Calculated properties

Fe2P-type Pt2Ge (P-62m) by DFT-LDA => E_form -0.37 eV atom⁻¹
NiSi (P4/nmm) by DFT (r2SCAN) => V/N 11.4 Å³/atom [experiment: NiSi (Pnma): volume 12.10 Å³/atom (diffraction)]
Ac3O4Br (P4/mmm) by DFT (PBEsol) => computed band gap Eg 2.27 eV
WMo3N4 (P3m1) by AM05 => computed band gap Eg 0.00 eV